LiCu2Ge (Fm-3m, No. 225) was studied in AM05, where its N(E) within ~0.2 eV of EF equals 0.229 states/eV per atom and its average band velocity magnitude at EF equals 10.87 10⁵ m/s.

Within r²SCAN, Rb2PdF5 (P4/mmm, No. 123) (external pressure of 2.5 GPa) is found to have a N(E) within ~0.2 eV of EF of 0.066 states/eV per atom.

Within r2SCAN+D3(BJ), La2AsSe (P4/mmm) is found to have a N(E) within ~0.2 eV of EF of 0.379 states/eV per atom and an average band velocity magnitude at EF of 6.833 10⁵ m/s.

Ga3AlN2P2 (P3m1, No. 156) (+0.75% axial strain in the [11-20] direction) was studied in vdW-DF-C09, where its N(E) within ~0.2 eV of EF equals 0.089 states/eV per atom.

Within r2SCAN+SOC, NbV2N (C2/m, No. 12) is found to have a N(E) within ~0.2 eV of EF of 0.544 states/eV per atom and an average band velocity magnitude at EF of 3.339 10⁵ m/s.

Within LDA, BaCu2Al (R-3m) (+0.75% uniaxial strain along [0001]) is found to have a N(E) within ~0.2 eV of EF of 0.511 states/eV per atom, an average band velocity magnitude at EF of 5.667 10⁵ m/s, a strain energy of 0.269 meV per atom and an axial stress under uniaxial loading (tensile positive) of 0.597 GPa.

HfVCS (P-6m2, No. 187) was studied in HSE06, where its N(E) within ~0.2 eV of EF equals 0.325 states/eV per atom.

GaAl2N2As (I-4m2) was studied in PBEsol, where its N(E) within ~0.2 eV of EF equals 0.147 states/eV per atom, its Voigt–Reuss–Hill shear modulus equals 56.11 GPa, its Hill Young's modulus EH equals 147.5 GPa, its c11 equals 194.7 GPa, its c12 equals 90.87 GPa and its c13 equals 111.0 GPa.

ScAgCuMg (F-43m, No. 216) was studied in LDA, where its N(E) within ~0.2 eV of EF equals 0.695 states/eV per atom and its average band velocity magnitude at EF equals 5.011 10⁵ m/s.

Within r²SCAN, AlZr3Ti2 (P4/mmm, No. 123) is found to have a N(E) within ~0.2 eV of EF of 1.247 states/eV per atom, a direction-averaged Drude plasma frequency of 4.170 eV, a Drude ħω_p (ab-plane component) of 4.547 eV, a bare c-axis plasma frequency ωp,c of 3.291 eV, a direction-averaged ρλ of 9.631 10⁻¹⁶ Ω m² and a ρλ figure of merit for basal-plane transport of 7.967 10⁻¹⁶ Ω m².

MnAgGa (P63/mmc, No. 194) was studied in PBEsol, where its N(E) within ~0.2 eV of EF equals 0.602 states/eV per atom, its spin polarization near the Fermi level equals -43.61 % and its max. atomic spin moment ms equals 3.473 Bohr magnetons.

Within LDA, In2Bi2Te5 (P-3m1) is found to have a N(E) within ~0.2 eV of EF of 0.367 states/eV per atom.

Y3Ni2CuAl3 (P-62m, No. 189) was studied in HISS, where its N(E) within ~0.2 eV of EF equals 0.488 states/eV per atom.

Within PBEsol, ZrIrCoAl (F-43m, No. 216) is found to have a N(E) within ~0.2 eV of EF of 0.378 states/eV per atom, an average band velocity magnitude at EF of 3.631 10⁵ m/s, a spin polarization near the Fermi level of 59.33 %, a Voigt–Reuss–Hill shear modulus of 76.45 GPa, a Hill Young's modulus EH of 203.3 GPa and a c11 of 271.9 GPa.

Within r²SCAN, AgTeF6 (Fm-3m, No. 225) (+2.4% (111) biaxial strain, out-of-plane dimension fixed) is found to have a N(E) within ~0.2 eV of EF of 0.203 states/eV per atom, a strain energy of 5.613 meV per atom and a mean in-plane normal stress in the tension-positive convention of 1.714 GPa.

TaMo2Ga (P4/mmm, No. 123) was studied in WC, where its N(E) within ~0.2 eV of EF equals 0.800 states/eV per atom and its average band velocity magnitude at EF equals 3.377 10⁵ m/s.

SrZnIn2Sn (I4mm, No. 107) was studied in PBEsol, where its N(E) within ~0.2 eV of EF equals 0.273 states/eV per atom, its direction-averaged Drude plasma frequency equals 3.782 eV, its Drude ħω_p (ab-plane component) equals 4.219 eV and its bare c-axis plasma frequency ωp,c equals 2.705 eV.

CaInF6 (Fm-3m, No. 225) was studied in LDA, where its N(E) within ~0.2 eV of EF equals 1.673 states/eV per atom, its Voigt–Reuss–Hill shear modulus equals 13.84 GPa, its Hill Young's modulus EH equals 38.60 GPa, its c11 equals 147.0 GPa, its c12 equals 17.72 GPa and its c44 equals 0.82 GPa.

Within r²SCAN, TiNbGeC (P-6m2, No. 187) is found to have a N(E) within ~0.2 eV of EF of 0.581 states/eV per atom.

Within LDA, TaRuCo (P63/mmc) (at 6 GPa) is found to have a N(E) within ~0.2 eV of EF of 0.651 states/eV per atom.

HfAuCuZn (F-43m, No. 216) was studied in PBEsol, where its N(E) within ~0.2 eV of EF equals 0.358 states/eV per atom, its average band velocity magnitude at EF equals 5.955 10⁵ m/s, its Voigt–Reuss–Hill shear modulus equals 24.38 GPa, its Hill Young's modulus EH equals 69.42 GPa, its c11 equals 161.9 GPa and its c12 equals 146.9 GPa.

SrAl2 (I41/amd, No. 141) was studied in vdW-DF-C09, where its N(E) within ~0.2 eV of EF equals 0.633 states/eV per atom.

RuPtO4 (Cmmm, No. 65) (external pressure of 2 GPa) was studied in optPBE-vdW, where its N(E) within ~0.2 eV of EF equals 0.681 states/eV per atom.

MgRhCuSn (F-43m, No. 216) was studied in PBEsol, where its N(E) within ~0.2 eV of EF equals 0.404 states/eV per atom, its average band velocity magnitude at EF equals 8.008 10⁵ m/s, its Voigt–Reuss–Hill shear modulus equals 35.32 GPa, its Hill Young's modulus EH equals 97.08 GPa, its c11 equals 142.5 GPa and its c12 equals 121.9 GPa.

Within r2SCAN+SOC, NbCuNi6 (Cmmm, No. 65) (-3% (001) biaxial strain, out-of-plane dimension fixed) is found to have a N(E) within ~0.2 eV of EF of 0.897 states/eV per atom, a strain energy of 33.96 meV per atom and a mean in-plane normal stress in the tension-positive convention of -17.42 GPa.

Within rev-vdW-DF2, CuP (Cmcm, No. 63) (remark: doubtful) is found to have a N(E) within ~0.2 eV of EF of 0.410 states/eV per atom and an average band velocity magnitude at EF of 7.127 10⁵ m/s.

Au2Cu3 (I4/mmm, No. 139) (external pressure of 12 GPa) was studied in WC, where its N(E) within ~0.2 eV of EF equals 0.282 states/eV per atom.

HfTiAg (P4/nmm, No. 129) was studied in r²SCAN, where its N(E) within ~0.2 eV of EF equals 0.421 states/eV per atom.

CaLaCd2 (Fm-3m, No. 225) was studied in optB88-vdW, where its N(E) within ~0.2 eV of EF equals 0.727 states/eV per atom and its average band velocity magnitude at EF equals 4.620 10⁵ m/s.

Within HSE06, Pt2Pd2In (Immm, No. 71) is found to have a N(E) within ~0.2 eV of EF of 0.458 states/eV per atom.

Within HSE06, L12 Mn3Ge (Pm-3m) is found to have a N(E) within ~0.2 eV of EF of 0.578 states/eV per atom, a spin polarization near the Fermi level of -54.18 % and a max. atomic spin moment ms of 4.330 Bohr magnetons. In experiments on Mn3Ge (Pm-3m), the ordered moment is 0.87 μB (powder, for Mn, saturation magnetisation per Mn).

WC-type zirconium monotelluride was studied in LAK, where its N(E) within ~0.2 eV of EF equals 0.144 states/eV per atom.